{"compound": "rhombohedral KNbO3", "system": "Ta atom occupying a Nb lattice site, 1 in 7", "method": "WC", "remark": "doubtful: it includes the strain energy of another functional's geometry", "substitutional energy [eV]": -0.8}
{"compound": "CuSrH3", "space_group": "Pm-3m", "system": "Cd atom occupying a Cu lattice site, 1 in 8", "method": "DFT-PBEsol", "DOS near E_F (about ±0.4 eV) [states/eV per atom]": 0.063}
{"compound": "Ca2N", "space_group": "R-3m", "method": "PET-OMAD-S (machine-learned potential)", "volume per atom [Å3/atom]": 25, "expt.": "volume = 24.02 Å³/atom (298 K, diffraction)"}
{"compound": "triclinic Mg2B2O5", "system": "N atom occupying an O lattice site (site 1 of 5), 10% N", "method": "DFT (r2SCAN)", "M_tot per cell [μ_B]": 1, "largest local magnetic moment (spin contribution) [μ_B]": 0.603}
{"compound": "CdSnO3", "space_group": "C2/m", "method": "DFT-PBE", "conduction-band effective mass [m_0]": 0.19}
{"compound": "Ag2In", "space_group": "R-3m", "system": "(11-20)-oriented surface, 7.8 Å film", "method": "MACE-MPA-0 (machine-learned potential)", "surface energy σ [J m⁻²]": 0.5}
{"compound": "HfTiSe4", "space_group": "C2/m", "method": "r2SCAN+D3(BJ)", "avg. interlayer spacing [Å]": 6.122}
{"compound": "BeZn2SSe2", "space_group": "P3m1", "system": "(11-20)-oriented surface, 9.5 Å film", "method": "DFT-PBEsol", "conduction band minimum below the vacuum level [eV]": 3.5}
{"compound": "wurtzite-derived MgGeN2", "system": "neutral N-site vacancy (site 2 of 2), 32-atom cell", "method": "r2SCAN+D3(BJ)-ATM", "M_tot per cell [μ_B]": 1, "largest local magnetic moment (spin contribution) [μ_B]": 0.089}
{"compound": "ordered Ge0.5Sn0.5O2", "space_group": "P2_1/c", "system": "(001)-oriented surface, 10.3 Å film", "method": "DFT-PBE", "conduction band minimum below the vacuum level [eV]": 6.1}
{"compound": "Ga4As3P", "space_group": "P-43m", "method": "MACE-MPA-0 (machine-learned potential)", "volume per atom [Å3/atom]": 23}
{"compound": "ordered W0.25Mo0.75S0.25Se1.75", "space_group": "Cm", "system": "freestanding sheet, 2 layers", "method": "DFT-PBE", "remark": "doubtful", "VBM depth below vacuum [eV]": 5.2}